DFT results

1. NiIr5 in P-6m2: vdW-DF-cx atomic volume 13.7 Å3/atom
2. HfGeO4 in Cmmm, at 5 GPa: SevenNet-0 (machine-learned potential) atomic volume 10.9 Å3/atom [expt.: HfGeO4 (I41/a) at ambient pressure: volume = 10.34 Å³/atom (diffraction)]
3. Fe3Si in Fm-3m, -1.2% uniaxial strain along [110]: MACE-MPA-0 (machine-learned potential) atomic volume 11.1 Å3/atom [expt.: unstrained Fe3Si (Fm-3m): volume = 11.24 Å³/atom (diffraction)]
4. MgHgO2 in R-3m, -1% uniaxial strain along [1-100]: r2SCAN meta-GGA atomic volume 13.3 Å3/atom
5. KNa2LaI6 in R3: DFT (PBEsol) atomic volume 42.1 Å3/atom
6. stannite CuZn2GaS4: TM atomic volume 18.9 Å3/atom [expt.: volume = 19.03 Å³/atom (299 K, diffraction)]
7. ordered PtGeTe0.5S0.5 in P2_1: vdW-DF3-opt2 atomic volume 19.1 Å3/atom
8. RbHS in P2_1/m, -1.5% (010) biaxial strain: DFT (PBEsol) atomic volume 25.1 Å3/atom
9. MgCu4Zn2Ga in P4/mmm: MACE-MPA-0 (machine-learned potential) atomic volume 13.6 Å3/atom
10. ordered K1.5Rb0.5Sn0.5Ge0.5As2 in P1: HSE06 hybrid DFT atomic volume 33.5 Å3/atom
11. Sr2Fe2OS2H2 in I4/mmm: r2SCAN meta-GGA atomic volume 15.9 Å3/atom
12. Sc2PSe in P4/mmm: r2SCAN meta-GGA atomic volume 19.5 Å3/atom
13. Cs4AuCuAs2 in C2/m, pressure: 2 GPa: DFT (PBEsol) atomic volume 31.1 Å3/atom
14. ScPd2Zn in P4/mmm: DFT-LDA atomic volume 14.9 Å3/atom
15. CsTbS2 in P6_3/mmc: DFT (PBEsol) atomic volume 28.1 Å3/atom
16. MoN in P6_3/mmc: MACE-MPA-0 (machine-learned potential) atomic volume 9.9 Å3/atom [expt.: MoN (P63mc): volume = 10.01 Å³/atom (diffraction)]
17. ordered In0.25Ga0.25Al0.5N in R3m, -1.2% (0001) biaxial strain: SCAN+rVV10 atomic volume 11.6 Å3/atom
18. RbCaAs in P4/nmm: r2SCAN meta-GGA atomic volume 35.2 Å3/atom
19. ordered Ge0.2Si0.8 in C2/m: PET-OMAD-S (machine-learned potential) atomic volume 20.5 Å3/atom
20. SrPtGa2 in R-3m: PET-OMat-S (machine-learned potential) atomic volume 22.7 Å3/atom
21. 3R-WS2: r2SCAN+D3(BJ) atomic volume 18.0 Å3/atom [expt.: volume = 17.74 Å³/atom (diffraction)]
22. ordered Hf0.5Ti0.5SeTe in P2/m, -2% strain applied along the [010] axis: optB88-vdW atomic volume 27.1 Å3/atom
23. Cd2Zn2S3Te in R3m, -2% biaxial strain in the (0001) plane: r2SCAN+D4 atomic volume 23.5 Å3/atom
24. InAl3SbAs3 in P3m1: DFT-LDA atomic volume 25.2 Å3/atom